According to DFT (PBEsol), Sb2O9S2 (P41212) has a formation energy of -1.4 eV/atom. According to DFT (r2SCAN), PbAl11Mg17 (Cm) has a density of 2.60 g/cm³, an energy above competing phases of 30 meV/atom, a cohesive energy of 2.47 eV/atom and a states at Fermi level of 0.31 per eV per atom. According to DFT (r2SCAN), MgSiO3 (C2/c) has a calculated band gap of 5.0 eV. Measurements on MgSiO3 (enstatite, Pbca) find a band gap of 8.8 eV (300 K, normal-incidence specular reflectance). According to DFT (r2SCAN), Si3As4 (P-43m) has a density of 4.20 g/cm³, an energy above competing phases of 68 meV/atom and a cohesive energy of 3.68 eV/atom. At the r²SCAN+rVV10, quasi-harmonic to first order level, ordered Hg0.5Zn0.5Te (P-4m2) shows a mean linear thermal expansion at 300 K by r2SCAN of 7.2 10⁻⁶/K, a mean linear thermal expansion from 300 to 1000 K by r2SCAN of 7.5 10⁻⁶/K, a mean Grüneisen parameter at 300 K by r2SCAN of 0.79 and a thermal pressure coefficient at 300 K by r2SCAN of 1.01 MPa/K. At the r²SCAN+rVV10 level, Na2Sn(OH)6 (P-3) shows a bulk modulus of 37 GPa. According to hybrid DFT (HSE06), ReTbB4 (Pbam) (remark: 4f levels left out) has a calculated band gap of 0.0 eV. According to r²SCAN+U, SrMnGe2O6 (C2/c) has a volume of 13 Å³/atom. At the hybrid DFT (HSE06) level, PdCa2O3 (Immm) shows a calculated band gap of 2.0 eV. At the hybrid DFT (HSE06) level, MoSc3O6 (R-3) shows a calculated band gap of 3.0 eV. According to hybrid DFT (HSE06), AlHg2AgS4 (I-42m) has a volume of 24 Å³/atom. At the r²SCAN+U level, CrVMoO7 (P-1) shows an energy of a vacancy of O in a face of 3.83 eV. At the the study of adsorption in HSE06 (starting from r²SCAN's structures) level, the (0001) surface plane of 211 MAX phase AlNb2C shows an adsorption energy of H by HSE06 of -1.41 eV. At the DFT (r2SCAN) level, Al3Co7 (C2/m) shows a density of 7.17 g/cm³, an energy above competing phases of 34 meV/atom, a cohesive energy of 4.67 eV/atom and a states at Fermi level of 0.51 per eV per atom. According to DFT (r2SCAN), Mo24Ta24C24F (P2/m) (spin-restricted) has a calculated band gap of 0.0 eV. According to G0W0 with spin-orbit coupling, MgZn3O4 (Pmn21) has a calculated band gap of 3.8 eV. Experiment gives MgZn3O4 (alloy, P63mc) a band gap of 3.83 eV (film, optical absorption).